compound	symmetry	system	method	remark	calculated bandgap [eV]	observed
Al5P3As2	Imm2	-	r²SCAN+D3(BJ)	-	1.75	-
La2O6SrTi	#12	-	r2SCAN meta-GGA	-	3.40	-
AgF5Fr	#12	-	HSE06 hybrid DFT	-	0.00	-
ordered KGa0.5In0.5O2	#10	-	HSE06 hybrid DFT	-	3.98	-
ordered In0.2Al0.8P	#160	1.5 GPa	PBEsol+D3	-	0.90	-
AlB2N3	#8	10 GPa	HSE06 hybrid DFT	-	3.91	-
ordered K0.5Na0.5AgC2N2	#10	6 GPa	PBE0	-	4.43	-
MgNY2	#194	-	TASK	-	0.00	-
MnNiO2	#65	in the MgNiO2 lattice	HSE06 hybrid DFT	doubtful	1.08	-
ordered Sc0.5Ga0.5N	#166	ε_[0001] = -2%, uniaxial	DFT (PBEsol)	-	1.34	-
LuNa3O3	#221	-	DFT (PBEsol)	-	1.53	-
CuMo2	#139	-	DFT (PBEsol)	-	0.00	-
Ga2S5	#12	-	HSE06+D3(BJ)	-	2.12	-
ordered Cs0.5Na0.5MgSb	#164	-	HSE06 hybrid DFT	-	1.49	-
Sc4Te3	R-3m	on the lattice of Sc4Se3	HSE06 hybrid DFT	-	0.00	-
Hf2S4Se4TaW	#12	-	r²SCAN+D3(BJ)	-	0.00	-
ordered In0.75Ga0.25P	#160	-	DFT (PBEsol)	-	0.49	In0.75Ga0.25P (P63mc): band gap 1.6 eV (nanostructure, 10 K, photoluminescence assigned to band-to-band emission)
SrAg2O2	I41/amd	-	r2SCAN meta-GGA	-	1.79	-
Ga2VZn	#123	-	HSE06 hybrid DFT	-	0.00	-
wurtzite zinc monoxide	-	biaxially strained by -2.25% in the (10-10) plane	DFT-LDA	-	0.74	unstrained ZnO (P63mc): band gap 3.2 eV (bulk)
B8Lu3Sc	#191	+2% biaxial strain in (11-20), no Poisson relaxation	r2SCAN meta-GGA	-	0.00	-
Ga5InP7Sc	#160	-	SCAN	-	1.18	-
AlBaGaPd	#160	in the BaPdZnGa lattice	SCAN+rVV10	-	0.00	-
AlGa2PSb2	#156	uniaxial [1-100] strain of +1.5%, laterally clamped	HSE06 hybrid DFT	-	0.00	-
BaC2IrRh	#119	in the BaIrRhB2 lattice	DFT (PBEsol)	-	0.00	-
tantalum monosulfide (TaS)	#187	-	HSE06 hybrid DFT	-	0.00	-
CoNiS2	#115	-	r²SCAN+rVV10	not the ground state	0.00	-
zinc blende ZnS	-	ε_[001] = -1%, uniaxial	HISS	-	3.90	unstrained ZnS (zincblende, F-43m): band gap 3.54 eV (300 K, direct)
Al2BiSb	#122	in the Ga2SbBi lattice	r2SCAN meta-GGA	-	1.12	-
ordered Mg0.75Cd0.25F2	#71	-	HSE06 hybrid DFT	-	7.16	-
CsKHfF6	P312	-	HSE06 hybrid DFT	-	8.81	-
PdB	P4/nmm	-	PBEsol+SOC	-	0.00	-